Simulation summary

When Ni3Fe3Cu2 (Cmmm) is calculated with r2SCAN, the average volume per atom is 11.3 Å^3/atom.
We ran r2SCAN on Hf4RhCu (P4/mmm) and found that its average volume per atom is 18.6 Å^3/atom.
We ran PET-OMAD-S (machine-learned potential) on CaLa3Y4C16 (I4mm) and found that its average volume per atom is 14.9 Å^3/atom.
When VPd2 (C2/m) is calculated with r2SCAN, the average volume per atom is 14.1 Å^3/atom. Measurements on VPd2 (Immm) find a volume of 14.18 Å³/atom (diffraction).
When InMnF3 (Ama2) is calculated with HSE06 (remark: not the ground state), the average volume per atom is 20.4 Å^3/atom.
We ran PBEsol on Zn2Ga2N2SO (Pm) and found that its average volume per atom is 13.3 Å^3/atom.
We ran r²SCAN+rVV10 on ordered Hf0.5Zr0.5CoNiZn (P-4m2) and found that its average volume per atom is 13.4 Å^3/atom.
We ran PET-OMat-S (machine-learned potential) on FeNiB (Ima2) and found that its average volume per atom is 8.9 Å^3/atom.
When Au3Zn (Pm-3m) is calculated with r2SCAN, the average volume per atom is 16.7 Å^3/atom. Measurements on Au3Zn (Cmce) find a volume of 16.26 Å³/atom (diffraction).
We ran SOGGA on YRhCd4 (F-43m) and found that its average volume per atom is 19.5 Å^3/atom.
When Ag8Si (C2/m) is calculated with PET-OMat-S (machine-learned potential), the average volume per atom is 17.5 Å^3/atom.
When Y2In2SeS5 (Cm) is calculated with r²SCAN+D3(BJ), the average volume per atom is 25.8 Å^3/atom.
When Be2Hf (P6/mmm) is calculated with MACE-MPA-0 (machine-learned potential), the average volume per atom is 13.2 Å^3/atom.
When VMoMnFeAl (R3m) is calculated with PBEsol, the average volume per atom is 12.3 Å^3/atom.
When BaScAuTe3 (Cmcm) is calculated with r2SCAN, the average volume per atom is 30.7 Å^3/atom.
When BaCa2Ag3O6 (C2/m) is calculated with LDA, the average volume per atom is 13.9 Å^3/atom.